Calculated properties

According to LAK, ordered Pt2Si0.5Ge2.5 (Imm2, #44) has a calculated VBM–CBM gap of 0.0 eV. According to DFT (PBEsol), Ti6SnSb (P-6m2, #187) (at 7.5 gigapascals) has an electronic DOS in a window of about ±0.2 eV centered on the Fermi energy of 1.163 states/eV per atom. At the r2SCAN meta-GGA level, ordered Ta0.5Nb0.5VO4 (P-1, #2) (ferromagnetically ordered) shows a largest single-site spin moment (m_max) of 1.809 Bohr magnetons. According to DFT (PBE), SrTaO3 (Pm-3m, #221) (constrained to the BaTaO3 lattice) has a mean nearest-neighbour distance of 2.233 Å and an avg. NN distance at the Sr site (12 neighbors) of 2.916 Å. According to HSE06 hybrid DFT, cubic ScPb2TaO6 (Fm-3m, #225) has a calculated VBM–CBM gap of 4.0 eV. According to DFT (PBE), 10H-zinc(II) sulfide (-0.8% isotropic strain within the (0001) plane) has a V/N of 20 Å^3/atom. Experimentally, unstrained ZnS (10-layer polytype, P63mc) has a volume of 19.76 Å³/atom (diffraction). At the DFT-LDA level, HfSnO4 (P-3m1, #164) (-1% isotropic strain within the (0001) plane) shows a strain energy of 3.575 meV per atom and an average of the two in-plane principal stresses (tension taken as positive) of -4.514 GPa. At the PET-OMat-S (machine-learned potential) level, ordered HgSe0.4Te0.6 (R3m, #160) shows a V/N of 34 Å^3/atom. At the r2SCAN meta-GGA level, RbLaRu2O6 (P4/mmm, #123) shows a magnetic moment per atom of 0.4 μ_B/atom. According to DFT (PBE), Ga4Sb3Bi (P-43m, #215) (under biaxial strain of +2.4% in the (001) plane, other dimensions fixed) has a mean nearest-neighbour distance of 2.753 Å, a minimum first-shell distance around Ga of 2.746 Å and a longest Ga bond length in the first coordination shell of 2.800 Å. At the r2SCAN+rVV10 level, 1T-vanadium(IV) telluride (uniaxially strained by +3% along [0001]) shows an electronic DOS in a window of about ±0.2 eV centered on the Fermi energy of 0.622 states/eV per atom, a ⟨vF⟩ of 2.602 10⁵ m/s, a spin polarization P close to the Fermi level of 70.29 % and a largest single-site spin moment (m_max) of 1.513 Bohr magnetons. According to PET-OMAD-S (machine-learned potential), VMoN2 (P-6m2, #187) has a V/N of 9 Å^3/atom. According to DFT (PBEsol), Ca3CrReSe7 (I4mm, #107) has a magnetic moment per atom of 0.3 μ_B/atom. According to DFT (PBEsol), YAlO3 (R32) (-2% biaxial strain in the (0001) plane) has a strain energy of 10.38 meV per atom and an average of the two in-plane principal stresses (tension taken as positive) of -7.289 GPa. At the rev-vdW-DF2 level, ordered MoSe0.5Te1.5 (P3m1, #156) (at 4 gigapascals) shows a calculated VBM–CBM gap of 0.3 eV. At the PW91 level, B2 ScAg shows an electronic DOS in a window of about ±0.2 eV centered on the Fermi energy of 0.847 states/eV per atom and a ⟨vF⟩ of 4.367 10⁵ m/s. At the RPBE level, InP (indium monophosphide) shows a V/N of 27 Å^3/atom. Experimentally, it has a volume of 25.03 Å³/atom (diffraction). According to HSE06 hybrid DFT, Ge2Sc2Te5 (P-3m1, #164) has a calculated VBM–CBM gap of 1.1 eV. At the DFT (PBE) level, c-boron nitride (-1% isotropic strain within the (001) plane) shows a strain energy of 3.487 meV per atom and an average of the two in-plane principal stresses (tension taken as positive) of -9.084 GPa. According to PET-MAD-S 1.6 (machine-learned potential), Al2PAs (P-4m2) (remark: without LO-TO splitting) has a highest Γ-point phonon frequency of 409 cm-1. According to DFT-LDA, ordered BaZr0.5Ti0.5O3 (P4mm, #99) (uniaxially strained by -1% along [100]) has a strain energy of 1.137 meV per atom and a σ (uniaxial, tension positive) of -2.743 GPa. According to DFT (PBE), alpha-cobalt metal (under biaxial strain of +1.6% in the (0001) plane, other dimensions fixed) has a mean nearest-neighbour distance of 2.490 Å, a minimum first-shell distance around Co of 2.490 Å and a longest Co bond length in the first coordination shell of 2.531 Å. According to MS2, CuGe2Zn3O6 (P4mm) (remark: doubtful) has an electronic DOS in a window of about ±0.4 eV centered on the Fermi energy of 0.146 states/eV per atom. According to DFT-LDA, AlBNAs (P3m1, #156) has a θD^el of 715.9 K.